According to LAK, Bi substituting for Sb in AgSbI4 [P3m1] (1 in 4) (remark: doubtful: the average over energy may be far from the value at the Fermi level itself, and can even change the other way) has a mean density of states in a window of roughly ±0.4 eV centred on EF of 0.382 states/eV per atom.
According to r2SCAN, the (001) facet of tetragonal tungsten disilicide (15.6 Å thick) has a mean density of states in a window of roughly ±0.2 eV centred on EF of 0.269 states/eV per atom.
According to rev-vdW-DF2, an indium atom occupying a tungsten lattice site in MoWSe2Te2 [#187] (substituted fraction x = 1/4) (remark: doubtful) has a substitution energy of 1.92 eV.
At the r2SCAN level, the neutral cobalt vacancy (next to 9 Co and 3 Fe) in NiCo2Fe [#156] (36-atom simulation cell) shows an average outward breathing displacement of the defect's nearest neighbours of -0.027 Å and a largest displacement of a host atom of 0.053 Å.
According to MS2, an oxygen atom occupying a nitrogen lattice site (next to 3 Ti and 3 W) in WTaTi2N4 [#156] (substituted fraction x = 1/16) has a mean density of states in a window of roughly ±0.4 eV centred on EF of 0.379 states/eV per atom.
At the r2SCAN level, Fe2P [P-62m] shows a maximum local spin moment of 2.430 μ_B. In the lab, it shows an ordered moment of 2.2 μB (for Fe, the largest, at the site with five P neighbours, by neutron diffraction).
At the PBEsol level, the neutral oxygen vacancy (site 8 of 8) in Al3GaMg2O8 [#8] (28-atom simulation cell, with respect to the elemental phases) shows a formation energy E_f of 5.72 eV.
According to PBEsol, the (10-10) facet of palladium ditelluride [#164] (14.0 Å thick) has a workfunction of 4.81 eV.
According to PBE0@PBE, the (010) facet of Zn2BeS2Se [#44] (11.1 Å thick) has an electron affinity of 2.48 eV.
According to rev-vdW-DF2, the (11-20) facet of hafnium nitride [#186] (8.6 Å thick) has a specific surface energy of 1.37 J m⁻².
At the PBE level, the (110) facet of Cu2TiZr [#123] (6.7 Å thick) shows a mean nearest-neighbour (NN) spacing of 2.632 Å, a film thickness t from the outermost nuclear positions of 4.503 Å and a shortest interatomic distance d_min of 2.528 Å.
At the PBE level, Pb2CdAs2 [Cmc21] (remark: doubtful) shows an effective mass of electrons of 0.34 m_e.
According to r2SCAN, a (110) slab of cadmium oxide (thickness ~9 Å, Mg replacing the outermost Cd atoms) has a calculated minimum direct energy gap of 1.329 eV.
At the r2SCAN level, the (110) facet of aluminum nitride [#216] (9.3 Å thick) shows a mean nearest-neighbour (NN) spacing of 1.840 Å, a film thickness t from the outermost nuclear positions of 7.682 Å and a shortest interatomic distance d_min of 1.779 Å.
According to LDA, WTaN2 [#156] has a mean density of states in a window of roughly ±0.4 eV centred on EF of 0.626 states/eV per atom.
At the HSE03 level, a 2D slab of tungsten diselenide shows an ionization potential of 5.41 eV.